Ba₄Zn₆TlGaSn₈ (space group No. 121) by HSE06 → calculated band gap 0.0 eV
K₂TlVSe₄ (100) surface (space group No. 121), t_film = 7.8 Å by LDA → calculated band gap 1.3 eV
TiCu₂ (10-10) surface (space group No. 194), t_film = 8.3 Å by HSE12 → calculated band gap 0.0 eV
Cd₂OSe (110) surface (space group No. 122), t_film = 7.9 Å by HSE06 → calculated band gap 1.7 eV
MoRh (110) surface (space group No. 123), t_film = 11.5 Å by LDA → calculated band gap 0.0 eV; vs lab value: bulk MoRh (phase not stated): band gap = 0 eV (a metal, no gap)
Ti3Cu2Ga (space group P4/mmm), (101) surface, 10.8 Å film by HSE06 → calculated band gap 0.0 eV
Hf₂Zr₂Nb₃N₇ (100) surface (space group No. 12), t_film = 9.9 Å by HSE12+SOC → calculated band gap 0.0 eV
Mg₂PtPd₃ (100) surface (space group No. 65), t_film = 4.0 Å by optB88-vdW → calculated band gap 0.0 eV
Sr₂RuCoSi₂ (space group No. 115) by HSE06 → calculated band gap 0.0 eV
Y₂Cr₂C₃ (010) surface (space group No. 12), t_film = 8.4 Å by HSE06 → calculated band gap 0.0 eV
Pb₃Sn₂Se₅ (11-20) surface (space group No. 166), t_film = 4.3 Å by HSE06 → calculated band gap 1.9 eV
stishovite (SiO₂), (100) surface plane, t_film = 8.4 Å by r²SCAN → calculated band gap 5.6 eV; vs lab value: bulk SiO2 (P42/mnm): optical gap = 8.75 eV (single crystal, 290 K, optical absorption threshold)
InAl₄N₂P₃ (11-20) surface (space group No. 160), t_film = 7.3 Å by PBEsol → calculated band gap 1.1 eV
Y₄InSnC₂ (11-20) surface (space group No. 187), t_film = 7.1 Å by HSE06 → calculated band gap 0.0 eV
LaYGeSe (11-20) surface (space group No. 160), t_film = 4.2 Å by HSE12s → calculated band gap 0.8 eV
Cd3SnSe4 (space group I-42m), (100) surface, 9.4 Å film by r²SCAN → calculated band gap 0.2 eV